Simulation summary

- rhombohedral Cd2PI in R3m, (11-20) facet, slab thickness = 6.5 Å: PBE EA 3.74 eV
- monoclinic ordered Sn0.75Si0.25S2 in C2/m: MACE-MPA-0+D3(BJ) (machine-learned potential) arithmetic mean of the Voigt and Reuss shear moduli 24.56 GPa, Hill-averaged Young's modulus 62.03 GPa, isotropic Poisson ratio (VRH) 0.263
- trigonal Pt2Ga3 in P-3m1, (0001) facet, slab thickness = 21.0 Å: PBE WF 4.37 eV
- trigonal ordered W0.5Mo0.5Se1.5Te0.5 in P3m1, In atom occupying a Mo lattice site (InMo) (next to 6 Se), x_In = 16.7%: r2SCAN+D3(BJ) lattice constant a 3.403 Å, unit-cell parameter c 26.48 Å, average distance from the dopant site to its 6 nearest neighbors 2.744 Å, volume change per atom 2.121 %
- tetragonal ordered Sr0.5Ca0.5TiO3 in I-42m, (100) facet, slab thickness = 10.8 Å: PBEsol VBM depth below vacuum 6.33 eV
- cubic YPtCu4 in F-43m: LDA density of states within about 0.4 eV of the Fermi energy 0.480 states/eV per atom
- orthorhombic Si2N2O in Cmc21, (110) facet, slab thickness = 4.7 Å: PBE+D2 VBM depth below vacuum 6.77 eV
- rhombohedral ordered PdSbTe0.25Se0.75 in R3: PET-MAD-S 1.6 (machine-learned potential) arithmetic mean of the Voigt and Reuss shear moduli 29.91 GPa, Hill-averaged Young's modulus 79.63 GPa, largest normal-mode wavenumber at the simulation cell's Brillouin-zone center 192.4 cm-1, ΔH_mix relative to PdSbSe (P213) and PdSbTe (P213) 8.924 meV/atom, isotropic Poisson ratio (VRH) 0.331, polycrystalline longitudinal sound velocity 3.878 km/s
- AlAs, (110) facet, slab thickness = 12.2 Å: PBE0@PBE EA 3.79 eV; vs experimental value: AlAs (zincblende, F-43m): electron affinity 3.5 eV (298 K)
- orthorhombic MoSeTe in Pmma, freestanding sheet, 2 layers thick: PBE+D3(BJ) average electron effective mass 0.68 m_0
- β-SrSi2 in I41/amd: PBEsol mean atomic volume 22.0 Å3/atom; vs experimental value: volume 22.63 Å³/atom (diffraction)
- chalcopyrite LiInS2, Sb atom occupying a S lattice site (SbS), x_Sb = 6.25%: HSE06@PBE computed electronic gap between occupied and empty levels 1.025 eV, total spin moment per cell 1 Bohr magnetons, largest local magnetic moment (spin contribution) 0.285 Bohr magnetons
- tetragonal LiMnAsO4 in I-4, (100) facet, slab thickness = 12.4 Å: PBE largest local magnetic moment (spin contribution) 4.422 Bohr magnetons
- hexagonal YSi2 in P6/mmm, Hf atom occupying an Y lattice site (HfY), on 1 of 12 sublattice sites: PBEsol substitution energy E_sub 1.29 eV
- tetragonal CaMgF4 in P4/mmm: PET-MAD-S 1.6 (machine-learned potential) mean atomic volume 11.7 Å3/atom
- antifluorite Mg2Ge in Fm-3m, (111) facet, slab thickness = 7.3 Å: PW91 (remark: doubtful: it includes the strain energy of another functional's geometry) specific surface energy 0.57 J/m^2